First-principles data

compound, space group, system, theory, remark, result, observed
Nb, Im-3m, -, PET-MAD-S 1.6 (machine-learned potential), -, Voigt–Reuss–Hill shear modulus 7.86 GPa; polycrystalline Young's modulus (Hill) 23.02 GPa; second-order elastic constant C11 142.6 GPa; second-order elastic constant C12 88.74 GPa; second-order elastic constant C44 2.27 GPa; VRH Poisson's ratio 0.464, "shear modulus = 37.5 GPa (bcc, polycrystal, 298 K, commercial purity), Young's modulus = 100 GPa (bcc), C11 = 247 GPa (bcc), C12 = 135 GPa (bcc), C44 = 28.73 GPa (bcc, single crystal, 300 K), Poisson's ratio = 0.38 (bcc, 293 K)"
orthorhombic NbZrPbBaO6, "Pmmm, #47", -, MACE-MPA-0 (machine-learned potential), -, E_f -2.72 eV atom⁻¹, -
orthorhombic Ti2SiGe3, "C222, #21", -, PBEsol, -, unit-cell edge length a 4.933 Å; unit cell dimension b 8.449 Å; c lattice constant 8.675 Å; ρ 6.278 g cm⁻³; mean distance to the closest neighbouring atom 2.575 Å; smallest first-neighbour distance of germanium 2.559 Å, -
rhombohedral rubidium lanthanum sulfide (RbLaS2), "R-3m, #166", +2% biaxial strain parallel to (0001), WC, -, strain energy Es 5.684 meV atom⁻¹; average in-plane stress (σxx + σyy)/2 (tensile > 0) 1.650 GPa, -
trigonal Cd2AsI, "P3m1, #156", -, PBE+D3(BJ), doubtful, second-order elastic constant C44 1.96 GPa; VRH Poisson's ratio 0.406, -
PbCdCl4, P2/m, -, rev-vdW-DF2, -, mean Cl-site bond distance (CN = 3) 2.789 Å, -
L10 iron platinum, "P4/mmm, #123", -, EAM (force field), -, Voigt–Reuss–Hill shear modulus 58.17 GPa; polycrystalline Young's modulus (Hill) 160.0 GPa; second-order elastic constant C11 318.3 GPa; second-order elastic constant C12 141.0 GPa; second-order elastic constant C13 193.9 GPa; second-order elastic constant C33 236.2 GPa, -
α-tin monoxide, -, -, LDA, -, theoretical min. direct gap 1.990 eV, smallest direct gap = 2.27 eV
rhombohedral copper gallium titanium oxide (CuGaTi2O6), "R3, #146", -, PBE, -, E_f -2.27 eV atom⁻¹, -
InAl3As2N2, C2, -, PBEsol, -, theoretical min. direct gap 1.130 eV, -
Heusler InCu2Lu, "Fm-3m, #225", pressure: 15 GPa, PBE, -, unit-cell edge length a 6.305 Å; ρ 11.05 g cm⁻³; mean distance to the closest neighbouring atom 2.730 Å; smallest first-neighbour distance of indium 2.730 Å; maximum distance from In to its first-shell neighbors 2.730 Å; ΔV/V0 -11.71 %, InCu2Lu (Fm-3m) at ambient pressure: a = 6.509 Å (diffraction)
Co3Ni2Si10, C2/m, -, PBE, -, volume 13.1 A^3/atom, -
tetragonal scandium tantalate, "P-4m2, #115", pressure: 2.5 GPa, LDA, -, volume 9.9 A^3/atom, -
orthorhombic intermetallic AgIn, "Imma, #74", -, r2SCAN, doubtful, ΔE relative to the R-3m configuration -5.705 meV atom⁻¹, -
TaC, P-6m2, on the lattice of MoC, r2SCAN, without LO-TO splitting, maximum zone-center phonon frequency (no LO-TO splitting) 621 cm^-1, -
hexagonal Y2SSe2, "P-6m2, #187", -, PBE, -, E_f -1.72 eV atom⁻¹, -